First-principles data

r2SCAN gives Ca$_5$B$_4$SeO$_{14}$ in P4/mnc a heat of formation of -2.67 eV/atom.
r2SCAN+DMFT at 600 K with a fixed double counting predicts that YCo2Zn10 in Fmmm has a magnetic-ion contribution to the states at the poorer edge of the DMFT gap (0 if there is no gap or a wide band sets it) of 0.00 %.
r2SCAN predicts that Lu$_2$Rh$_3$Al$_9$ in Cmcm has a calculated energy band gap of 0.00 eV.
r2SCAN predicts that CaLaMgTaO$_6$ in Pc has a calculated energy band gap of 4.71 eV.
G₀W₀@r2SCAN, before the exciton gives BaGa2GeSe6 in P1 a calculated fundamental gap from G0W0 without electron–hole interaction of 3.28 eV.
r2SCAN predicts that tetragonal Mn4P2Y in P42/mnm has a heat of formation of -0.75 eV/atom.
PBEsol+DMFT at 600 K with U = 3 eV gives MgMn5O8 in I-4m2 (u: 3.0, double counting: following, bands: pbesol, kelvin: 600) a magnetic-ion contribution to the states at the poorer edge of the DMFT gap (0 if there is no gap or a wide band sets it) of 67 %.
r2SCAN predicts that the (010) facet of Ba$_4$InSbO$_8$ in Cmmm has a valence band maximum below the vacuum level of 3.64 eV.
scattering in proportion to the density of states in r2SCAN with spin-orbit coupling gives orthorhombic BaSi$_2$ (temperature: 300, doping: 20) a Seebeck coefficient α with DOS-proportional scattering at an n-type carrier density of 10²⁰ cm⁻³ and 300 K of -62 μV K⁻¹ and a thermoelectric power for 10²⁰ holes/cm³ at 300 K in the DOS scattering model of 60 μV K⁻¹.
r2SCAN+U gives BaCoO2 in P3121 a calculated E$_g$^dir of 1.91 eV.
r2SCAN+rVV10 predicts that CsPt$_2$S$_3$ in R-3m has a heat of formation of -0.82 eV/atom.
r2SCAN predicts that MnRh$_2$O$_4$ in Fd-3m has a crystallographic density D$_x$ of 6.76 g cm⁻³, a formation energy with respect to competing phases of 46 meV atom⁻¹ and a cohesive energy of 4.88 eV/atom.
DD-r2SCANH with spin-orbit coupling predicts that Ag$_4$As$_2$O$_5$ in Pnna has an E$_g$^dir − E$_g$ (DD-r2SCANH) of 0.22 eV.
r2SCAN gives NbMnSi in P-62m a largest atomic magnetic moment of 2.82 Bohr magnetons, a magnetisation μ$_{0M}$ of 0.00 T, an unsigned degree of spin polarisation at E$_F$ of 0.00 % and an E(lowest non-FM order) − E(FM) of -80 meV per magnetic atom.
r2SCAN+rVV10 predicts that the (110) facet of In$_2$BiP in I-42d has a γ$_{surf}$ of 0.57 J m-2.
r2SCAN predicts that the (11-23) facet of Sc$_3$GaO$_6$ in R-3 has a γ$_{surf}$ of 1.45 J m-2.
HSE06 predicts that Ag$_2$B$_2$Te$_3$S in C2 has a calculated energy band gap of 1.61 eV.
G₀W₀@HSE06 gives SrMo$_2$TeO$_9$ in P2$_1$ a lowest direct HSE06+G0W0 bandgap of 5.20 eV and an excess of the smallest direct quasiparticle bandgap over the fundamental one in one-shot GW from HSE06 of 0.08 eV.
r2SCAN gives K$_2$Al$_2$As$_2$O$_7$ in P-3m1 a heat of formation of -2.33 eV/atom.
HSE06+D3 predicts that Ca$_2$CdAs$_2$ in Cmc2$_1$ has a heat of formation of -1.10 eV/atom.
PBEsol+DMFT at 600 K with a fixed double counting gives Ti$_3$TaC$_4$ in Pm-3m a magnetic-ion contribution to the states at the poorer edge of the DMFT gap (0 if there is no gap or a wide band sets it) of 0.00 %.
r2SCAN predicts that Ti$_3$NiO in Cmcm has a cell volume per atom of 12.6 A^3/atom.
r2SCAN gives CaNi$_4$B$_4$ in P4$_2$/n a K$_0$ of 187 GPa.
HSE06 gives orthorhombic BeSiN$_2$ in Pna2$_1$ a calculated E$_g$^dir of 6.67 eV.
r2SCAN predicts that Sc$_5$MgCo$_4$ in R-3m has a heat of formation of -0.20 eV/atom.
r2SCAN+rVV10 gives α-Sb$_2$Te$_3$ a shear modulus of 20.2 GPa and a modulus of elasticity of 49.8 GPa. Measurements on it find a shear modulus of 18 GPa (polycrystal, 300 K, resonant ultrasound) and a Young's modulus of 45 GPa (polycrystal, 300 K, resonant ultrasound).
HSE06 predicts that TeBr in C2/m has a calculated E$_g$^dir of 1.47 eV.
HSE06 predicts that CsLiBr2 in P4/nmm has a calculated E$_g$^dir of 5.84 eV and a calculated band gap including spin-orbit coupling of 5.50 eV.
r2SCAN gives the (10-13) facet of MnFeGa in P6$_3$/mmc a WF of 4.18 eV.
PBEsol+DMFT at 600 K with a fixed double counting, paramagnetic predicts that MnCoCuGe$_2$ in Pmma (double counting: fixed, bands: pbesol, kelvin: 600) has a DMFT-calculated electronic gap of the paramagnet of 0.0 eV, a m*/m$_{band}$ (DMFT) of 2.12, a Sommerfeld constant per formula unit calculated within DMFT of 19.1 mJ/(mol K²), a largest long-lived local moment of the paramagnet along a single axis from dynamical mean-field theory of 1.21 Bohr magnetons and a largest equal-time local moment ⟨m_z²⟩^(1/2) from dynamical mean-field theory (DMFT) of 2.274 Bohr magnetons.
r2SCAN+rVV10 predicts that the (100) facet of C$_{18}$H$_{10}$O$_3$NSF$_5$ in P2$_1$ has a γ$_{surf}$ of 0.15 J m-2.
r2SCAN+U gives cryolite-type Na$_3$CuF$_6$ a heat of formation of -2.51 eV/atom.